Computed values

C5H13N3O3 in P-1, no. 2, -1% biaxial strain parallel to (001); r2SCAN+D3(BJ); average volume per atom 8.6 Å3/atom; vs experimental value: unstrained C5H13N3O3 (P-1): volume 9.02 Å³/atom (120 K, diffraction)
HfTaCSi in R3m, no. 160; PBEsol; average volume per atom 14.4 Å3/atom
ZrVN2 in P3m1; PET-OMat-S (machine-learned potential); average volume per atom 10.5 Å3/atom
SrCa5Te6 in C2/m, no. 12; PBEsol; average volume per atom 32.1 Å3/atom
HgPbZnCdS4 in Cm, no. 8; r²SCAN; average volume per atom 25.4 Å3/atom
AgPtCu2 in P2/c, no. 13, -1% biaxial strain parallel to (001); r²SCAN; average volume per atom 14.0 Å3/atom
BaCaAg2Te2F2 in P4mm; r²SCAN; average volume per atom 23.0 Å3/atom
TaGe in F-43m; HSE06; average volume per atom 24.6 Å3/atom
TaFeGa5 in P4/mmm, no. 123; PBEsol; average volume per atom 15.0 Å3/atom
Ti2MoGe2 in P4/mbm, no. 127; PBEsol; average volume per atom 15.2 Å3/atom
TiSiO4 in Pmmm, -2% biaxial strain in the (001) plane; PBEsol; average volume per atom 8.9 Å3/atom
SnGe5 in P21/m; MACE-MPA-0 (machine-learned potential); average volume per atom 25.1 Å3/atom
CoPt3Ni12 in P4/mmm; PBEsol; average volume per atom 11.3 Å3/atom
GaAl2B2As5 in R3m; PET-MAD-S 1.6 (machine-learned potential); average volume per atom 19.1 Å3/atom
Hf2C3 in Cmcm; MS-PBEl; average volume per atom 11.4 Å3/atom
PtCu3Al3 in R3m, no. 160; PBEsol; average volume per atom 13.6 Å3/atom
Fe3Si2 in R-3m, no. 166, -2.25% biaxial strain parallel to (0001); OFR2; average volume per atom 11.8 Å3/atom
Cr3FeS4 in I-42m, no. 121; PBEsol (remark: doubtful); average volume per atom 17.8 Å3/atom
Cd2Hg3S2Se3 in Cm, -2.4% biaxial strain in the (100) plane; Stillinger-Weber (force field); average volume per atom 26.0 Å3/atom
Ba2CePuO6 in Fm-3m; PBEsol; average volume per atom 16.8 Å3/atom
CaSc2Pt3 in P4/mmm, no. 123, +3% [001] uniaxial strain; PBEsol; average volume per atom 18.6 Å3/atom
ordered CdS0.25Te0.75 in R3m, no. 160; LDA; average volume per atom 30.7 Å3/atom
Sn3Cd2SeTe4 in R3m, no. 160; PET-MAD-S 1.6 (machine-learned potential); average volume per atom 29.7 Å3/atom
CAuClSe in Cmcm, no. 63; r2SCAN+D3(BJ); average volume per atom 26.4 Å3/atom